formula  space group  case  experiment  theory  result
SnAuYS$_3$  Cmcm  -  -  LMBJ  calculated E$_g$ (direct) 1.336 eV
Li2O  Pnma  -  -  HSE06 hybrid DFT  calculated E$_g$ (direct) 7.543 eV
PbH$_4$  C2/c  -  -  r2SCAN+D3(BJ)  calculated E$_g$ (direct) 4.354 eV
C$_6$H$_2$B$_2$Cl$_2$O$_4$  P$\bar{1}$  P = 2 GPa  -  r2SCAN+D3(BJ)-ATM  calculated E$_g$ (direct) 3.683 eV
rubidium germanium trichloride (RbGeCl$_3$)  Cmcm  -  RbGeCl3 (P21/m): optical gap 3.9 eV (powder, UV-visible absorption edge)  HSE06 hybrid DFT  calculated E$_g$ (direct) 3.509 eV; energy relative to the R$\bar{3}$ phase 57.23 meV per atom
Ag3CuSe2  R32  -1% biaxial strain in the (11-20) plane  -  HSE06 hybrid DFT  calculated E$_g$ (direct) 0.773 eV; strain energy per atom 1.171 meV per atom; average in-plane normal stress (+ tensile, − compressive) -0.870 GPa
C6H10N2O4  Ibam  at 6 GPa  -  rVV10  calculated E$_g$ (direct) 1.391 eV
thortveitite-type scandium digermanate  C2/m  P = 12 GPa  -  r2SCAN meta-GGA  calculated E$_g$ (direct) 5.345 eV